Computed values

Formula  Space group  System  Method  Remark  Result  measured
ordered TiPtSe2.5Te1.5  P3m1, No. 156  -  HSE06+D3(BJ)  -  largest atomic spin magnetic moment 0.175 μB  -
CoAuS2(10-10) surface  R-3m, No. 166  3.8 Å film  r²SCAN  -  largest atomic spin magnetic moment 2.131 μB  -
TiCoInS3  P21/m, No. 11  -  HSE06  -  largest atomic spin magnetic moment 2.046 μB  -
Fe2AgS3  P21/c  -  HISS  -  largest atomic spin magnetic moment 3.072 μB  -
V2OF4  P-1  -  HLE17  -  largest atomic spin magnetic moment 2.124 μB  -
In4Cs8SeCl19  I4/mmm, No. 139  -  PBEsol+SOC  -  largest atomic spin magnetic moment 0.465 μB; largest single-atom μ_orb (magnitude) 0.420 μB  -
alpha-PbCl2-type MnF2  -  -  r²SCAN+rVV10  not the ground state  largest atomic spin magnetic moment 4.480 μB  MnF2 (rutile, P42/mnm): ordered moment 5 μB (for Mn)
CrPO5  Cc, No. 9  -  mBEEF  -  largest atomic spin magnetic moment 1.130 μB  -
V2MgO4  I41/amd, No. 141  -  HSE06  not the ground state  largest atomic spin magnetic moment 1.677 μB  ordered moment 0.7 μB (for V, neutron diffraction)
wurtzite-derived MnGeN2  -  -  r²SCAN+rVV10  -  largest atomic spin magnetic moment 4.043 μB  ordered moment 3.5 μB (for Mn, 298 K)
CrCa3N3  Cmcm, No. 63  neutral vacant calcium site (site 1 of 2), 28-atom cell  GGA-PBEsol  doubtful: differences from other cells or methods may come from unequal k-meshes, smearings or other settings  largest atomic spin magnetic moment 0.259 μB  -
RuCa4O6  R-3c, No. 167  -  r²SCAN  -  largest atomic spin magnetic moment 1.487 μB  -
MnVCa2O7  Cm, No. 8  -  r²SCAN+rVV10  -  largest atomic spin magnetic moment 1.505 μB  -
ordered Na0.75Li0.25I  Cmmm, No. 65  lead-for-sodium substitution (site 2 of 2), 1 in 12  GGA-PBEsol  doubtful: two programs disagree under PBEsol  largest atomic spin magnetic moment 0.393 μB  -
VKCl6  F-43m, No. 216  neutral vacant potassium site, 32-atom cell  r²SCAN  -  largest atomic spin magnetic moment 0.051 μB  -
Cs5HBr4  Fmmm, No. 69  selenium-for-bromine substitution (site 2 of 2), 1 in 12  HSE06  -  largest atomic spin magnetic moment 0.743 μB  -
CrNb4N5  I4/m, No. 87  -  HSE12s  -  largest atomic spin magnetic moment 2.643 μB  -
MnYCsBr6(11-20) surface  P312, No. 149  3.5 Å film  LDA+U+SOC  -  largest atomic spin magnetic moment 4.521 μB; largest single-atom μ_orb (magnitude) 0.008 μB  -
MnCsF4  P4/n, No. 85  -  r²SCAN  -  largest atomic spin magnetic moment 3.434 μB  ordered moment 4 μB (for Mn, 2.2 K, neutron powder diffraction)
FeCd4OSe4(100) surface  I-4, No. 82  4.5 Å film  r²SCAN  -  largest atomic spin magnetic moment 3.675 μB  -
RhLiKF6  P312, No. 149  -  r²SCAN+rVV10  doubtful: the run may have ended in a false, metastable or unconverged electronic or spin state  largest atomic spin magnetic moment 0.700 μB  -
Ba6Ni5O15  R32  -  PBEsol+SOC  -  largest atomic spin magnetic moment 1.476 μB; largest single-atom μ_orb (magnitude) 0.105 μB  -
wolframite-type WNiO4(110) surface  -  10.6 Å film  GGA-PBEsol  not the ground state  largest atomic spin magnetic moment 1.529 μB  -
Mg2Y3CrS8  R-3m  -  r²SCAN  -  largest atomic spin magnetic moment 2.970 μB  -